Q: What does HSE06 give for LiNO2 (Amm2) (remark: doubtful: it relaxed to a cell whose proportions differ from the given one's by over 8%)?
A: The computed band gap is 3.04 eV.

Q: What does SCAN give for ZrTiO₄ (C2) (+3% biaxial strain parallel to (001))?
A: The computed band gap is 3.23 eV.
Measurements on unstrained ZrTiO4 (alloy, Pbcn) find a band gap of 3.65 eV (diffuse reflectance at room temperature).